First-principles data

Crystal, Symmetry, Case, Functional, Remark, Result, lab value
WC-type molybdenum mononitride(11-20) slab, No. 187, t_film = 7.2 Å, DFT-LDA, doubtful: it includes the strain energy of another functional's geometry, E_surf 2.50 J m⁻², -
NiCuAl, P3m1, "(11-20) surface, 8.0 Å film", GGA-PBEsol, -, mean nearest-neighbor separation 2.395 Å; distance between the top and bottom atomic planes of the slab 7.048 Å; minimum interatomic distance 2.310 Å, -
Ag₄Zn₂Si₂S₅O₃, No. 1, -, r2SCAN meta-GGA, -, electron effective mass 0.29 m_e, -
orthorhombic magnesium silicon nitride, No. 33, -, GGA-PBEsol, -, a-axis length 5.277 Å; b-axis lattice constant 6.470 Å; lattice parameter c 4.994 Å; density 3.132 g/cm3; mean nearest-neighbor separation 1.827 Å; minimum interatomic distance 1.738 Å, "a = 5.272, b = 6.473, c = 4.986 Å (300 K, time-of-flight neutron powder diffraction, on the paper's own axes), density = 3140 kg/m³, or 3.14 g/cm³ (ceramic, 300 K)"
EuMnCoAs2, I-4m2, "(100) surface, 7.9 Å film", GGA-PBEsol, -, calculated band gap 0.00 eV, -
Co3Al8, C2/m, -, SevenNet-0 (machine-learned potential), -, V/N 13.4 A^3/atom, -
Ge3Si3N8, P-6, "neutral Si-on-N antisite (next to 3 Si), 28-atom cell", r2SCAN meta-GGA, -, mean outward displacement of first-shell atoms from the defect site 0.396 Å; largest atomic shift in the host crystal 0.396 Å, -
GeSi₂O₆, No. 5, "neutral Si vacancy, 36 atoms/cell", GGA-PBE, doubtful, highest spin moment of any atom 0.807 μB, -